First-principles data

* IrPdSi₂ (110) surface (P2₁/m), 8.8 Å slab: HISS work function 4.8 eV
* KIrF₆ (R3̄m): PBEsol energy of formation -1.9 eV/atom
* Ag₆Al₅ (Cm), neutral Ag-site vacancy (site 1 of 6), supercell of 33 atoms: HSE12s density of states within about 0.4 eV of the Fermi level 0.278 states/eV per atom
* Nb₄₈Te₁₅Br (Pm3̄): HSE06 density of states within about 0.4 eV of the Fermi level 0.451 states/eV per atom
* Tl₂PbZrS₄ (C2/c), Br replacing S (1-fold site), doped with 12.5% bromine: HSE06 theoretical widest gap near the Fermi level 1.647 eV, theoretical gap between filled and empty levels 0.000 eV
* PbClI (100) surface (P4/nmm), 9.5 Å slab: PBEsol theoretical band gap 2.5 eV
* Ti₃Pt₂NiSi₃ (112̄0) surface (P3m1), 8.1 Å slab: r2SCAN+rVV10 ionization energy 4.3 eV
* ScCoTiSi₂ (010) surface (C2/m), 5.8 Å slab: HSE06 density of states within about 0.2 eV of the Fermi level 0.385 states/eV per atom
* Zr5Mo (P4/mmm), (101) surface, 6.4 Å film: r2SCAN mean distance to the nearest neighbour 2.824 Å, distance between the film's outermost nuclei 5.396 Å, shortest distance between two atoms 2.620 Å
* Ba₄Zn₂BiSb₃ (Cm): HSE06 mean distance from Bi to its 2 nearest neighbours 3.073 Å, mean distance from Sb to its 2 nearest neighbours 2.859 Å
* CdGeTeO6 (P312): r2SCAN+rVV10 volume 12 Å³/atom
* In3Ga2P3Sb2 (Cm), (010) surface, 8.4 Å film: HISS ionization energy 5.6 eV
* wurtzite ZnS, Cr replacing Zn, doped with 25% chromium: MS1 net spin moment of the cell 4 μB, largest spin moment on one atom 3.679 μB
* cubic perovskite KUO₃: r2SCAN largest spin moment on one atom 0.878 μB; vs measured: ordered moment 0.2 μB (for U, roughly, at a low temperature, by neutron diffraction, on a powder)
* La₂PtPd (112̄0) surface (R3̄m), 4.2 Å slab: r2SCAN+SOC theoretical band gap 0.0 eV
* La₂Zn₅Al₃ (C222): r2SCAN lattice constant a 6.119 Å, lattice constant b 6.124 Å, lattice constant c 10.63 Å
* Cu₂ZnSnS₄ (I4̄2m), Zr replacing Cu, 1 out of 10: HSE06 (remark: doubtful) net spin moment of the cell 0.250 μB, largest spin moment on one atom 0.029 μB
* Na2CoSe2 (Ibam), neutral Co-on-Na antisite, 30-atom cell, from the pure elements: PBEsol (remark: not the ground state) defect formation energy 2.5 eV
* Sr2GeO4 (P21/c): SevenNet-0 (machine-learned potential) energy of formation -2.6 eV/atom
* Sc₄PAsSb₂ (P2/m), Se replacing As, 1 out of 4: PBEsol density of states within about 0.4 eV of the Fermi level 0.272 states/eV per atom
* ZrSnS₂Se₂ (Cm), two-dimensional (2D) nanosheet, 1 monolayer: r2SCAN+D3(BJ) theoretical band gap 0.2 eV
* MgHg₂Zn₃Te₆ (P3m1), Cd replacing Hg (site 2 of 2), 1 out of 8: r2SCAN substitution energy -0.8 eV
* Ta₂MnFe (110) surface (Fm3̄m), 6.4 Å slab: r2SCAN theoretical band gap 0.0 eV
* Ca₆SeTe₅ (C2/m): SOGGA11 hole mass (harmonic mean over directions) 0.346 m_e, shear modulus (Hill average) 22.86 GPa, Young's modulus (Hill average) 57.16 GPa, Poisson's ratio (Hill average) 0.250, longitudinal speed of sound in a polycrystal 4.057 km/s, transverse speed of sound in a polycrystal 2.342 km/s
* IrGa₂ (P6̄2m): optB86b-vdW density of states within about 0.4 eV of the Fermi level 0.325 states/eV per atom
* LaIrGe₂Si (I4mm): SevenNet-0 (machine-learned potential) lowest optical phonon at the zone centre (negative if imaginary) 62.45 cm⁻¹
* MgScIr₄Ga₂ (P4/mmm), Sn replacing Ga (site 2 of 2), doped with 25% tin: PBEsol density of states within about 0.4 eV of the Fermi level 0.165 states/eV per atom
* PtPd2Al (I4/mcm), (101) surface, 8.9 Å film: PET-OMAD-S (machine-learned potential) surface energy 1.6 J/m2
* Ti₄W (010) surface (P2₁/m), 6.9 Å slab: r2SCAN mean distance to the nearest neighbour 2.621 Å, distance between the film's outermost nuclei 4.982 Å, shortest distance between two atoms 2.489 Å
* K₂PuCl₆ (110) surface (C2/m), 11.7 Å slab: HSE06 (remark: doubtful: it includes the strain energy of another functional's geometry) surface energy 0.0 J/m2
* Ti₂NbCN₂ (I4/mmm): PBEsol lowest optical phonon at the zone centre (negative if imaginary) 208.5 cm⁻¹
* pyrochlore Lu₂Ti₂O₇ (Fd3̄m): r2SCAN lattice constant a 10.03 Å, density 7.351 g/cm³, mean distance to the nearest neighbour 2.013 Å, mean distance from Ti to its 6 nearest neighbours 1.954 Å; vs measured: a = 10.024 Å (cubic pyrochlore, 0 K, powder X-ray diffraction), density 7.29 g/cm³